elemental mercury in R3̄m, No. 166 by DFT-r2SCAN → volumetric mass density 12.34 g/cc, cohesive energy Ec 0.46 eV atom⁻¹, DOS(EF) 0.297 per eV per atom; vs measured: density 14.382 g/cm³ (rhombohedral), cohesive energy 65 kJ/mol (solid)
Mg3Ge3V2O12 in C2/m by r2SCAN+U → E_form -2.44 eV atom⁻¹
Ga₃BAs₄ in I4̄2m, No. 121 by DFT-r2SCAN → electronic dielectric permittivity εel (r2SCAN meta-GGA) 11.61
NaTa₁₁B₄Bi₂ in Pmmm, No. 47 by DFT-r2SCAN → bulk modulus B0 128 GPa
Tl₂MoO₆ in C2/c, No. 15, pH: 7 by a Pourbaix diagram (r2SCAN, with tabulated energies of ions and oxides) → energy above the Pourbaix hull at pH = 7 and E = 1.23 V 0.06 eV atom⁻¹, atomic fraction lost to dissolution or gas evolution at pH 7 and 1.23 V (excluding O and H) 33 %, volume ratio of oxygen-containing solid products to the parent phase at pH 7 and 1.23 V 0.6
Ca2PdO3 in Immm by DFT-HSE06 → theoretical band-gap energy 2.00 eV
Cs₃Na₂SnP₃ in Cmce, No. 64 by DFT-HSE06 → theoretical band-gap energy 1.95 eV
Ca2CuSbTe in P63/mmc by r2SCAN+rVV10 → shear modulus μ 35 GPa, Young's modulus E 86 GPa
RbBa₄O₄ in I4/mmm, No. 139 by DFT-r2SCAN → bulk modulus B0 13 GPa
RbInHfO₄ in Pm, No. 6 by DFT-r2SCAN → V/N 17.3 Å^3/atom
AlSi₄C₄N in Pmc2₁, No. 26 by DFT-r2SCAN → V/N 10.4 Å^3/atom
Be₂Ga₅P₅Se₂ in Imm2, No. 44, face: (1 0 0) by a search for surface states (r2SCAN) → theoretical part of the energy gap Eg taken up by surface states 0.55 eV, theoretical extension of filled surface states into the gap from the valence band edge 0.01 eV, theoretical extent of unoccupied surface states into the band gap 0.55 eV